## zinc oxide
first-order quasi-harmonic phonons in HSE06 (with r²SCAN's k-mesh correction) results
V(300 K) from first-order QHA with HSE06: 12.05 A^3/atom
degree of cancellation of the positive part of the thermal expansion by negative-γ phonon modes at room temperature with the HSE06 hybrid functional: 18 %
experiment: volume = 11.90 Å³/atom (298 K, diffraction)